Within r2SCAN+D3(BJ)-ATM, ZrMoSi$_{2}$C$_{4}$ (P3m1, trigonal) (ordered P3m1 structure with 10% unlike-atom pairs) is found to have a ΔE relative to the P3m1 ordered structure (40% unlike pairs) of -103.1 meV/atom. Within DFT-PBEsol, FeCoIn (P63/mmc) is found to have a crystal density of 9.222 g/cm3, a mean nearest-neighbour distance of 2.516 Å, an a of 4.313 Å, a c of 5.133 Å and an average nearest-neighbor distance at the 11-coordinate In site of 2.674 Å. Within DFT-PBEsol, FeIr4Al3 (P4/mmm) is found to have a bulk modulus K of 250 GPa. AgCdAlTe$_{3}$ (Cm, monoclinic) (+0.8% equibiaxial strain in (001)) was studied in DFT-r2SCAN, where its hole effective mass m$_{h}$* harmonically averaged over directions equals 0.650 m₀, its energy difference ΔE with respect to the unstrained lattice equals 0.678 meV/atom and its mean biaxial stress (tension positive) equals 0.455 GPa. Within HSE03+SOC, Ba$_{2}$InBi$_{5}$ (I4mm, tetragonal) (under uniaxial strain of -3.6% in the [110] direction) is found to have a calculated band gap E$_{g}$ of 0.00 eV. Within DFT-PBEsol, LiZn$_{2}$AlSe$_{4}$ (I$\bar{4}$, tetragonal) is found to have a calculated lowest direct bandgap of 1.950 eV. Within PET-OMat-S (machine-learned potential), CdV$_{2}$Se$_{4}$ (C2/m, monoclinic) is found to have a V/N of 20.6 Å^3/atom. Pb$_{2}$ZnWO$_{6}$ (I4/m, tetragonal) (under 6 GPa pressure) was studied in DFT-HSE06, where its calculated lowest direct bandgap equals 3.617 eV. MnAu5 (Cmmm) was studied in MACE-MPA-0 (machine-learned potential) (remark: without LO-TO splitting), where its highest-frequency Γ mode without LO–TO splitting equals 149 cm^-1. Mo$_{2}$RuCo$_{3}$ (R$\bar{3}$m, rhombohedral) was studied in SCAN, where its calculated band gap E$_{g}$ equals 0.00 eV. Within MACE-MPA-0 (machine-learned potential), MnCoZn4 (Immm) is found to have a bulk modulus K of 111 GPa. Within SCAN, zinc-blende CdSe (+2.4% equibiaxial strain in (110)) is found to have a V/N of 29.2 Å^3/atom. When unstrained CdSe (P63mc) is measured, the volume is 28.05 Å³/atom (diffraction).